When LiGaS2 (Pna21) is measured, the band gap is 3.93 eV (300 K, optical absorption). With DFT (PBEsol), we obtain for LiGaS2 in P21 a calculated bandgap of 2.38 eV. In the lab, unstrained La2O3 (P-3m1) shows a band gap of 6.0 eV (approximate). With DFT (PBE), we obtain for La2O3 in P-3m1 (-2.4% equibiaxial strain in (10-10)) a calculated bandgap of 3.71 eV. Calculations on Cs2NaAuCl6 in I4/mmm with DFT (PBE) yield an atomic volume of 32.7 Å³ per atom. Calculations on KAgGeS3 in P2_1 with HSE06@PBE yield a calculated bandgap of 3.01 eV. Calculations on Cu2InGaSe4 in I-4 (-1.5% biaxial strain in the (001) plane) with DFT (PBE) yield a lattice strain perpendicular to the (001) planes of 1.829 %. With DFT (PBEsol), we obtain for SnSi5 in P2_1/m (+1% equibiaxial strain in (001)) (remark: doubtful: the gap is so narrow that the bands may be inverted) a direction-averaged hole mass m_h (harmonic mean) of 0.234 m_0. Calculations on hexagonal La2O2S in P-3m1 (-0.75% equibiaxial strain in (0001)) with PBE0 yield a calculated bandgap of 4.90 eV. With PET-OMAD-S (machine-learned potential), we obtain for 2H-SiC (+2% equibiaxial strain in (0001)) a total energy per atom referenced to zero strain of 14.88 meV per atom and a mean in-plane stress (negative in compression) of 11.02 GPa. Calculations on PtNiAl3 in P3m1 with PET-OMat-S (machine-learned potential) yield an isotropic shear modulus μ (Hill approximation) of 75.75 GPa, a polycrystalline Young's modulus (Hill) of 192.5 GPa, a c11 of 227.4 GPa, a c12 of 97.71 GPa, a c13 of 80.85 GPa and a c33 of 287.9 GPa. Calculations on TiAl in P-6m2 (-0.8% equibiaxial strain in (11-20)) with PET-OMat-S (machine-learned potential) yield a lowest ω_opt(Γ) (< 0 if imaginary) of 147.3 cm-1. Calculations on KRbVF6 in F-43m with DFT (PBE) yield an atomic volume of 21.6 Å³ per atom. Experiment gives unstrained KSbSe2 (P-1) a volume of 30.48 Å³/atom (diffraction). Calculations on KSbSe2 in P2/c ([001] axis strained uniaxially by +4.5%) with DFT (PBE) yield an atomic volume of 35.3 Å³ per atom.